DFT results

TiS₂ [P3̄m1, trigonal], ε_biax = +1.2% in the (0001) plane by PBE+D3(BJ) → frequency of the lowest Γ-point optical mode (negative values denote imaginary frequencies) 154.6 1/cm
Sr2ZrRuO6 [I4/m], -1.5% biaxial strain in the (001) plane by r²SCAN+rVV10 (remark: doubtful: the average over energy may be far from the value at the Fermi level itself, and can even change the other way) → density of states within about 0.2 eV of the Fermi energy 0.274 states/eV per atom
TiNbN₂ [R3̄m, rhombohedral] by DFT (LDA) → density of states within about 0.2 eV of the Fermi energy 0.429 states/eV per atom, ⟨vF⟩ 7.129 10⁵ m/s
Sc2Al3BN6 [Cm] by GLLB-SC → electron effective mass m* 0.60 m_e
SbB₇N₈ [P6̄m2, hexagonal] by r²SCAN+D3(BJ) → V/N 11 Å^3/atom
Mg₃PSb [P3m1, trigonal], 2 GPa by r²SCAN+rVV10 → calculated bandgap 1.0 eV
Sr₄VMn₂O₁₀ [I4/mmm, tetragonal] by PBE+U → V/N 13 Å^3/atom
rock-salt TmAs [Fm3̄m, cubic] by DFT-PBEsol (remark: without LO-TO splitting) → top zone-centre optical mode 171 1/cm
ordered Ge₀.₅Si₀.₅C [P6₃mc, hexagonal] by DFT (LDA) (remark: doubtful: it includes the strain energy of another functional's geometry) → total energy with respect to the P3m1 configuration with 25% unlike-atom pairs -5.993 meV/atom
spinel ZnMn₂O₄ by MACE-MPA-0 (machine-learned potential) → V/N 12 Å^3/atom; vs observed: volume 10.80 Å³/atom (diffraction)
Mg₄GeBr₄ [P4̄3m, cubic] by DFT-PBE → ΔEf -0.9 eV per atom
Ca₃TiCAs₂ [P6̄m2, hexagonal] by DFT (r2SCAN) → V/N 23 Å^3/atom